Calculated properties

DFT-PBEsol predicts that TaVW4 in P4/mmm has a formation energy of -0.10 eV/atom.
vdW-DF-cx predicts that a neutral Zn-on-Mg antisite (ZnMg) (next to 2 Ba, 9 Mg and 1 Zn) in BaMg11Zn in P-1 (cell size N_atoms = 26) has a density of states within about 0.4 eV of the Fermi level of 0.462 states/eV per atom.
DFT-PBEsol predicts that Cu2CdSnSe2Te2 in Fmm2 has a volume of 26.7 Å³/atom.
DFT-PBEsol predicts that La3IrO7 in Cmcm has a magnetic moment of 0.17 μB/atom.
hybrid DFT (HSE06) predicts that Ir3Zn7 in P-1 has a density of states within about 0.4 eV of the Fermi level of 0.219 states/eV per atom.
r2SCAN+D3(BJ) gives a Br dopant on a S site (BrS) (site 1 of 3) in TeS in P1 (doped with 16.7% bromine) a calculated gap between filled and empty levels of 0.000 eV.
SCAN gives a neutral Ir vacancy (Vac_Ir) (site 1 of 2) in VCrIr6 in P-6m2 (cell size N_atoms = 24) a density of states within about 0.4 eV of the Fermi level of 0.639 states/eV per atom.
DFT (r2SCAN) gives a Cl dopant on an O site (ClO) in CaCu6O8 in Fm-3m (substituted fraction x = 1/32) a substitution energy of 1.72 eV.
hybrid DFT (HSE06) predicts that a W dopant on a Mo site (WMo) in MgMo2Si2 in P4/mbm (substituted fraction x = 1/12) has a substitution energy of 0.74 eV.
DFT (r2SCAN) predicts that a MoPtPdNi(1 1 0) slab in P4mm (3.8 Å slab) has a work function of 4.82 eV.
r2SCAN+rVV10 gives a Se dopant on a P site (SeP) in filled skutterudite YFe4P12 (doped with 4.17% selenium) a density of states within about 0.4 eV of the Fermi level of 0.452 states/eV per atom.
r2SCAN+SOC predicts that a CsCl-type ThSe(1 1 0) slab (5.1 Å slab) (remark: doubtful) has a density of states within about 0.2 eV of the Fermi level of 0.953 states/eV per atom.
SOGGA11 gives a neutral Cl vacancy (VCl) in Ag2ZnCl4 in I-4 (35-atom host supercell, chemical potentials taken from the elemental phases) (remark: doubtful: it includes the strain energy of another functional's geometry) a formation energy of 2.01 eV.
DFT-PBEsol gives a neutral P vacancy (VP) (site 4 of 7) in In2Ga2Al3P7 in R3m (cell size N_atoms = 42) (remark: doubtful) a net spin moment of the cell of 0.333 μB and a largest spin moment on one atom of 0.030 μB.
DFT (LDA) predicts that a Zr dopant on a Sc site (ZrSc) (site 2 of 2) in Sc2AlN3 in Pmmn (substituted fraction x = 1/16) (remark: doubtful: it includes the strain energy of another functional's geometry) has a substitution energy of 0.09 eV.
vdW-DF predicts that a thin film exposing the (100) face of CaIr2GaSi (~8 Å thick, indexed on the ordered crystal's axes) has a work function of 3.90 eV.
PET-OMAD-S (machine-learned potential) predicts that an Y4HfN5(1 1 0) slab in I4/m (10.7 Å slab) has a surface energy of 1.74 J/m2.
LC-ωPBE predicts that Br substituting for Se in MoSSe in Pnnm (1 in 8) (remark: doubtful) has a calculated widest gap near the Fermi level of 4.267 eV. Experiment gives MoSSe (P3m1) an optical gap of 1.78 eV (film, 1 layer, 0 K, photoluminescence of the neutral exciton).
DD-RSH-CAM predicts that PbBrI in P-62m has a calculated band gap of 2.68 eV.
PET-MAD-S 1.6 (machine-learned potential) predicts that LuAu4 in I4/m has a formation energy of -0.60 eV/atom.
r2SCAN+rVV10 gives a neutral Pb vacancy (VPb) (next to 3 S) in Pb5ZnS5Te in P1 (24-atom host supercell, chemical potentials taken from the elemental phases) a formation energy of 2.58 eV.
hybrid DFT (HSE06) gives a N dopant on an O site (NO) (site 4 of 6) in CdZn2O3 in Pm (doped with 4.17% nitrogen) a calculated widest gap near the Fermi level of 1.522 eV, a calculated gap between filled and empty levels of 1.522 eV, a net spin moment of the cell of 1 μB and a largest spin moment on one atom of 0.640 μB.
DFT (r2SCAN) predicts that Pb substituting for Mo in MoPd6Al in P4/mmm (1 in 4) has a lattice constant a of 3.914 Å, a lattice constant c of 7.810 Å, a mean distance from the doped site to its 12 nearest neighbours of 2.847 Å and a change in volume per atom of 1.603 %.
vdW-DF-cx predicts that Sr3PbCu2O6 in C2 (remark: doubtful: the cells may be in different spin or electronic states, so their differences needn't come from the stated change) has a calculated band gap of 0.00 eV.
r2SCAN+rVV10 gives the neutral O interstitial (O_i) in ordered ScTe0.5S0.5 in P63/mmc (cell size N_atoms = 32) a density of states within about 0.4 eV of the Fermi level of 0.402 states/eV per atom.
r2SCAN+rVV10+SOC predicts that an As dopant on a P site (AsP) in Ni8In2P in P4/mmm (substituted fraction x = 1/4) has a density of states within about 0.4 eV of the Fermi level of 0.788 states/eV per atom.
rVV10 predicts that a neutral S interstitial (S_i) in ordered In0.25Ga0.75S in R3m (32-atom host supercell, chemical potentials taken from the elemental phases) has a formation energy of 1.66 eV.
r2SCAN+D3(BJ)-ATM gives a neutral Sc vacancy (VSc) (12-fold site) in Mg3Sc4Rh in P4/mmm (cell size N_atoms = 32) (remark: doubtful) a net spin moment of the cell of 1.798 μB.
DFT (r2SCAN) predicts that a NbAu2(10-10) slab in P6/mmm (12.0 Å slab) has a surface energy of 2.07 J/m2.
PET-OMat-S (machine-learned potential) predicts that a neutral Mg vacancy (VMg) in MgPd2Ga in P4/mmm (32-atom host supercell, chemical potentials taken from the elemental phases) (remark: doubtful: it relaxed to a cell whose proportions differ from the given one's by over 8%) has a formation energy of 1.64 eV.
r2SCAN+rVV10 gives a two-dimensional crystal of Pb2GeBr6 in P-31m (2-layer stack) an electron affinity of 4.00 eV.
r2SCAN+rVV10 gives a neutral Si vacancy (VSi) (site 1 of 4) in Ge5Si2 in Cm (cell size N_atoms = 42) a calculated gap between filled and empty levels of 0.000 eV.